* Li5NBr2 [Immm]: r2SCAN cell volume per atom 17 Å³ per atom
* MgPt3B [P4mm]: r2SCAN cell volume per atom 15 Å³ per atom
* UAl4 [Imma]: r2SCAN cell volume per atom 19 Å³ per atom
* KYS2 [R-3m]: r2SCAN cell volume per atom 26 Å³ per atom [lab value: volume 25.54 Å³/atom (293 K, diffraction)]